Q: What does r2SCAN+rVV10 give for a neutral vacancy on the oxygen sublattice (site 1 of 3) in Sr<sub>2</sub>MnGe<sub>2</sub>O<sub>7</sub> (space group P-42<sub>1</sub>m) (48-atom cell, from the pure elements) (remark: doubtful: it includes the strain energy of another functional's geometry)?
A: The defect formation energy is 3.81 eV.

Task: estimate the hybrid DFT (HSE06) result for a neutral vacancy on the oxygen sublattice (next to 1 In and 2 Ta) in InTaO<sub>4</sub> (space group Cmmm) (24-atom cell, from the pure elements) (remark: doubtful: it includes the strain energy of another functional's geometry).
Answer: defect formation energy 4.70 eV

Task: estimate the DFT (LDA) result for the Mn<sub>2</sub>SnF<sub>6</sub> (11-20) surface (space group P-31m) (11.1 Å film).
Answer: largest spin moment on one atom 4.850 μB

Task: estimate the hybrid DFT (HSE06) result for the Sc<sub>5</sub>BiTe<sub>4</sub> (010) surface (space group Immm) (5.8 Å film).
Answer: density of states within about 0.2 eV of the Fermi level 0.641 states/eV per atom

Task: estimate the hybrid DFT (HSE06) result for Y<sub>2</sub>MnNiO<sub>6</sub> (space group C2/m).
Answer: computed widest gap near the Fermi level 2.731 eV, computed gap between filled and empty levels 2.731 eV and largest spin moment on one atom 2.842 μB
In experiments on Y2MnNiO6 (P21/c), the ordered moment is 3.12 μB (for Mn, 10 K, neutron powder diffraction). In experiments on Y2MnNiO6 (monoclinic B-site ordered double perovskite, P21/c), the band gap is 1.68 eV (ceramic, UV-visible absorption).

Task: estimate the DFT (r2SCAN) result for the Co<sub>4</sub>Pt<sub>2</sub>Cu (11-20) surface (space group R-3m) (3.9 Å film).
Answer: net moment 1.23 μB/atom

Q: What does HISS give for the MgZrPdZn (110) surface (space group F-43m) (18.3 Å film)?
A: The computed band gap is 0.00 eV.

Q: What does DFT (PBEsol) give for Ru4Pd4Sb3As (space group P-43m)?
A: The bulk modulus is 173 GPa.

Task: estimate the HSEsol result for the ScZr<sub>3</sub>Ru<sub>4</sub> (10-10) surface (space group R-3m) (6.6 Å film) (remark: doubtful: it includes the strain energy of another functional's geometry).
Answer: surface energy 2.86 J/m2

Q: What does hybrid DFT (HSE06) give for Ba2Cu2HfS5 (space group C2/m)?
A: The computed widest gap near the Fermi level is 1.065 eV and the computed gap between filled and empty levels is 1.065 eV.

Q: What does DFT (LDA) give for TiAgCuAl (space group F-43m)?
A: The density of states within about 0.4 eV of the Fermi level is 0.613 states/eV per atom.

Task: estimate the hybrid DFT (HSE06) result for bismuth on the phosphorus site in ordered chalcopyrite ZnSnP<sub>2</sub> (1 in 16).
Answer: computed widest gap near the Fermi level 1.204 eV and computed gap between filled and empty levels 1.204 eV
When undoped ZnSnP2 (I-42d) is measured, the band gap is 1.66 eV (298 K, direct).